Crystal  Symmetry  System  Method  Remark  Result  measured
hexagonal MoP  -  -  vdW-DF-C09  -  DOS within ~0.2 eV of EF 0.388 states/eV per atom; average electron speed at the Fermi level 6.238 10⁵ m/s; orientationally averaged unscreened plasma frequency 5.502 eV; intraband plasma energy for polarisation parallel to the basal plane 5.193 eV; free-carrier plasma energy in the c direction 6.073 eV; product of resistivity and electron mean free path, averaged over directions 11.20 10⁻¹⁶ Ω m²  -
Sc2TiZnN  P4/mmm  -  N12  -  atomic volume 15.4 Å³ per atom  -
rhombohedral BiFeO3  -  +2% biaxial strain in the (10-10) plane, other dimensions held  PET-OMat-S (machine-learned potential)  -  lowest ω_opt(Γ) (< 0 if imaginary) 73.65 cm-1  -
YPdP  P6_3/mmc, #194  -  HSE06  -  lowest ω_opt(Γ) (< 0 if imaginary) 46.34 cm-1  -
SrCa2F6  P-31m, #162  -  PBEsol  without LO-TO splitting  highest optical phonon frequency at Γ 391 cm-1  -
L12 VIr3  -  at 3 GPa  HSE06  -  lowest ω_opt(Γ) (< 0 if imaginary) 124.7 cm-1  -
In4AlSb5  R3m, #160  -  TASK  -  average electron effective mass 0.05 m0  -
Ag2HgGeS4  I-42m, #121  -3% biaxial strain in the (001) plane  r2SCAN  -  atomic volume 22.7 Å³ per atom  -
CsScMnCl6  P312, #149  -  MACE-MPA-0 (machine-learned potential)  -  lowest ω_opt(Γ) (< 0 if imaginary) 20.63 cm-1  -
TiMoSe2Te2  P-6m2, #187  -  r2SCAN+rVV10  -  ΔEf -0.64 eV/atom  -
Lu3S2  R-3m, #166  -  PBEsol  -  ΔEf -1.58 eV/atom  -
cubic diamond (C)  -  +3.38% shear strain between [001] and [110]  GW (G0W0@HSE06)  -  theoretical band gap 5.80 eV  unstrained C (diamond, Fd-3m): band gap 5.48 eV (0 K)
Ag2GaBO4  I-4, #82  +1.5% biaxial strain in the (001) plane  PBEsol  -  E(ε) − E(0) 1.754 meV per atom; mean in-plane normal stress in the tension-positive convention 1.635 GPa  -
Mn3Pd  Pm-3m  -  PBEsol  -  DOS within ~0.2 eV of EF 1.252 states/eV per atom; average electron speed at the Fermi level 3.250 10⁵ m/s; spin polarization near the Fermi level 16.37 %; maximum local spin moment 0.481 μB  -
rock-salt InAs  Fm-3m  -  SevenNet-0 (machine-learned potential)  -  atomic volume 23.8 Å³ per atom  InAs (F-43m): volume 27.79 Å³/atom (diffraction)
Sc3HfZn4  P4/mmm  -  WC  -  DOS within ~0.2 eV of EF 0.902 states/eV per atom  -
VW3  I4/mmm, #139  -  HSE06  -  theoretical band gap 0.00 eV  -
Ga5Sc3N8  P3m1  -  r2SCAN  -  ΔEf -1.06 eV/atom  -
LaLu2Cu  P4mm, #99  -  HSE12s  -  atomic volume 28.2 Å³ per atom  -
Cu2TlAlSe4  I-42m, #121  -  PBEsol  -  atomic volume 23.1 Å³ per atom  -
Bi2O2Te  I4/mmm, #139  -  AM05+SOC  -  DOS within ~0.2 eV of EF 0.087 states/eV per atom  -
Cu3In  I4/mmm  -  TM  -  atomic volume 13.6 Å³ per atom  -
CaNi2PtAl2  Cmmm  -  HSE06  -  bulk modulus K 122 GPa  -
HfV2SiC4  P3m1  -  PBEsol  without LO-TO splitting  highest optical phonon frequency at Γ 707 cm-1  -
Fe2Co2PtNi  P4/mmm, #123  -  r2SCAN+SOC  -  total magnetic moment per atom 1.82 μB per atom  -
LiBa2RuO6  Fm-3m, #225  -  r2SCAN  -  unit-cell parameter a 8.054 Å; mass density 6.085 g/cm3; mean nearest-neighbour (NN) spacing 2.104 Å  -
TaRu2Ag  I-4m2, #119  -  PBEsol  -  ΔEf 0.16 eV/atom  -
V3SnC2  P63/mmc  -  PET-MAD-S 1.6 (machine-learned potential)  -  bulk modulus K 174 GPa  -
SrNbO3  I4/mcm  -  SevenNet-0 (machine-learned potential)  -  atomic volume 13.6 Å³ per atom  SrNbO3 (Pnma): volume 13.07 Å³/atom (diffraction)
Sn2OBr2  C2/m  -  HSE06  -  theoretical direct band gap 3.110 eV  -
HfCr2SiC4  P3m1, #156  -  RPA@r2SCAN  -  ΔEf 0.24 eV/atom  -
Hg2Zn3S2Te3  R3m, #160  +1.5% shear strain between [1-100] and [11-20]  PET-OMAD-S (machine-learned potential)  without LO-TO splitting  highest optical phonon frequency at Γ 306 cm-1  -